When ordered Mg0.6Hg0.4S0.2Te0.8 (R3m) (+3% uniaxial strain along [1-100]) is calculated with HSE06 hybrid DFT, the volume per atom is 32.5 Å^3/atom. As measured, OZr3 (R-3c) has a volume of 17.83 Å³/atom (diffraction). We ran r2SCAN+rVV10 on OZr3 (P6322) and found that its volume per atom is 17.8 Å^3/atom. We ran r2SCAN meta-GGA on Cd3In (Pm-3m) and found that its volume per atom is 22.7 Å^3/atom. We ran vdW-DF on N2NbV (Fdd2) and found that its volume per atom is 10.2 Å^3/atom. When Fe3Pd3Pt2Ni2 (Pm) is calculated with EAM (force field), the volume per atom is 12.8 Å^3/atom. We ran GGA-PBEsol on Fe5Pt3 (I-4m2) (at 1.5 GPa) and found that its volume per atom is 12.8 Å^3/atom. We ran GGA-PBEsol on Fe2MoPt3 (P4/mmm) (-2.4% biaxial strain in the (001) plane) and found that its volume per atom is 13.6 Å^3/atom. When Mo3W4 (I4/mmm) (+1% uniaxial strain along [110]) is calculated with PET-MAD-S 1.6 (machine-learned potential), the volume per atom is 16.0 Å^3/atom. When Bi2Ge2Se7 (C2/m) is calculated with DFT-LDA (remark: doubtful: it relaxed to a cell whose proportions differ from the given one's by over 8%), the volume per atom is 28.8 Å^3/atom. When FeMnPtTi (Pmmm) (+1.2% uniaxial strain along [001]) is calculated with r2SCAN meta-GGA (remark: doubtful), the volume per atom is 14.1 Å^3/atom. We ran PET-MAD-S 1.6 (machine-learned potential) on Ta3Zn (Pm-3n) and found that its volume per atom is 16.9 Å^3/atom. When Al5Mn2Sc (I4/mmm) (+0.8% biaxial strain in the (001) plane) is calculated with GGA-PBEsol, the volume per atom is 15.0 Å^3/atom.